Computed values

| Formula | System | Functional | Remark | Result | experimental value |
|---|---|---|---|---|---|
| α-zirconium diantimonide | axes c < a < b | DFT (r2SCAN) | - | a-axis lattice constant 10.055 Å; b 15.057 Å; length of lattice vector c 3.927 Å | a = 9.967, b = 14.968, c = 3.881 Å (diffraction, on the paper's own axes) |
| alpha-aluminum trifluoride | Cr$_{\mathrm{i}}$ | r2SCAN with HSE06 band edges | a lower state may be missing; the guest may have taken a host atom's site | upper limit of the stable charge-state range 3 e | - |
| C2H2 adsorbed on bare Ru(0001) | coverage 0.99 per nm², intact | vdW-DF2 | the same calculation in r2SCAN+rVV10 missed its lab check | ΔE$_{ads}$ (negative means binding) -1.81 eV | - |
| the reaction SiCl2I2* → SiCl2I* + I* on Si-terminated ZrSi2(021) (axes c < a < b) | - | harmonic transition-state theory on RPBE//rev-vdW-DF2 | the saddle is mainly another motion than the bond's breaking | log10(k$_{rev}$/s⁻¹) at 300 °C, per site at unit coverages -0.3; log10 of the reaction probability per gas-surface collision at 300 °C -7.9 | - |
| a single Mo adatom on Ta(110) with In in a quarter of its top layer | - | r2SCAN+rVV10 | the added element's arrangement is assumed | d(ad–Ta), shortest, most stable site 2.50 Å; perpendicular height over the clean surface's highest atom, in the most favorable site 1.26 Å; Bader charge at the lowest-energy site -0.44 e; abs(μ$_{spin}$) on the adatom (Hirshfeld, lowest site) 0.00 μ_B | - |
| bare bixbyite In2O3(111) | surface In atom (bonded to 6 O; 1.1 Å below the surface's top heavy atom; one of 3 alike) | r2SCAN on r2SCAN+rVV10 geometries | - | ground-state Bader charge of In 1.92 e; Bader charge of In with the core hole (hole charge included) 2.35 e | - |
| the gas-phase reaction NbH3Cp2 → NbHCp2 + H2 | - | a collision-limit estimate on ωB97M(2)//PBE0-D3(BJ) with Lindemann falloff | not checked against measurements; the products need a change of spin | log10 of the upper-bound first-order rate constant (s⁻¹) at 300 °C under 100 Pa of N$_{2}$ 6.4 | - |
| reaction Ir(cod)* → Ir* + cod* on Si-terminated IrSi(011) (axes b < a < c) | cod: 1,5-cyclooctadiene | rev-vdW-DF2 | this method puts whole depositions too far uphill | energy change of the surface reaction, each species adsorbed on its own 1.41 eV | - |